Simulation summary

At the PET-OMAD-S+D3(BJ) (machine-learned potential) level, HgLiNaSe4Si in I-4, No. 82 shows a maximum zone-centre phonon frequency ω_max of the modelled cell of 440.5 cm-1.
At the HSE06 level, B19 PtV shows a mean atomic volume of 13.8 Å³ per atom. Measurements on PtV (P4/mmm) find a volume of 14.08 Å³/atom (diffraction).